DFT results

* BiMn2O5 (Pbam): vdW-DF3-opt2 G_iso 73.0 GPa, polycrystalline elastic modulus E 189 GPa, Poisson's ratio (polycrystalline average) 0.293, C11 177 GPa, C12 108 GPa, C13 98.8 GPa
* CsAg5Te3 (P42/mnm): HSE06 calculated bandgap 0.73 eV
* TbMnO3 (Pnma): r2SCAN0 (remark: 4f levels left out) calculated bandgap 4.01 eV [observed: smallest direct gap = 1.7 eV (single crystal, 295 K, ellipsometry)]
* Ag6Mo10O33 (P-1): LDA (remark: it relaxed far from the starting structure) electronic contribution to the dielectric constant 6.25
* Ba3Zr2S7 (P42/mnm): revPBE calculated smallest direct band-gap energy E_g,dir 1.03 eV [observed: band gap = 1.28 eV (single crystal, 295 K, photoluminescence peak)]
* 1T-titanium disulfide: HSE06+D3 volume per atom 17.9 Å³ per atom [observed: volume = 19.14 Å³/atom (diffraction)]
* Li2CdGeS4 (Pmn2_1): r2SCAN+rVV10 E_coh 3.61 eV atom⁻¹
* Ba4Ge3S9Cl2 (P6_3): vdW-DF3-opt2 volume per atom 27.5 Å³ per atom [observed: volume = 27.96 Å³/atom (293 K, diffraction)]
* HfRh (Pm-3m): PBE0 unit-cell parameter a 3.258 Å [observed: a = 3.227 Å (CsCl type, X-ray diffraction)]
* chalcopyrite zinc germanium phosphide: B3LYP (remark: of the electrons alone, at long wavelengths) refraction index 3.15, n_max − n_min 0.0449 [observed: refractive index = 3.09 (chalcopyrite), size of the birefringence = 0.04 (chalcopyrite, approximate)]
* chalcostibite copper antimony disulfide: HSE06+D3 calculated smallest direct band-gap energy E_g,dir 1.88 eV [observed: smallest direct gap = 1.6 eV (300 K, optical absorption)]
* silver chromate (Pnma), geometry: r2SCAN: G0W0 from PBE calculated bandgap 2.36 eV [observed: band gap = 1.74 eV (orthorhombic, powder, UV-vis diffuse reflectance)]
* triclinic silver dimolybdate: HSE06+D3 calculated smallest direct band-gap energy E_g,dir 3.32 eV [observed: smallest direct gap = 2.71 eV (diffuse reflectance)]
* rock-salt EuS (Fm-3m): LAK Eu spin moment 6.84 Bohr magnetons
* NiO (Fm-3m): PBE0 calculated smallest direct band-gap energy E_g,dir 5.77 eV [observed: NiO (R-3m): band gap = 4.0 eV (powder, O K-edge x-ray emission and absorption)]
* ReSi (P213): r2SCAN volume per atom 13.6 Å³ per atom [observed: volume = 13.61 Å³/atom (diffraction)]
* NaBaP3O9 (P2_12_12_1), geometry: r2SCAN: G0W0 from r2SCAN, plus r2SCAN's shift by spin-orbit coupling calculated smallest direct band-gap energy E_g,dir 9.26 eV
* Li2GeO3 (Cmc21): r2SCAN+D3 E_f -2.17 eV atom⁻¹
* almandine (Fe3Al2Si3O12): r2SCAN+D4 unit-cell parameter a 11.484 Å [observed: a = 11.526 Å (almandine)]
* β-K3AlF6 (I4/m): r2SCAN0 calculated smallest direct band-gap energy E_g,dir 10.25 eV
* Heusler Ni2HfAl (Fm-3m): revPBE+D3 net magnetic moment μ 0.00 μB/atom
* face-centered cubic nickel: rev-vdW-DF2 G_iso 99.1 GPa, polycrystalline elastic modulus E 257 GPa, Poisson's ratio (polycrystalline average) 0.297, C11 294 GPa, C12 170 GPa, C13 170 GPa [observed: shear modulus = 73 GPa (approximate, depends on sample preparation), Young's modulus = 210 GPa (298 K), Poisson's ratio = 0.31 (fcc, 298 K), C11 = 248.1 GPa (fcc, 298 K), C12 = 155 GPa (single crystal, mean of published measurements)]
* Li2PbGeS4 (I-42m): HSEsol calculated smallest direct band-gap energy E_g,dir 3.04 eV
* bcc molybdenum: rev-vdW-DF2 C33 477 GPa, C44 104 GPa, C66 104 GPa [observed: C44 = 110 GPa (bcc)]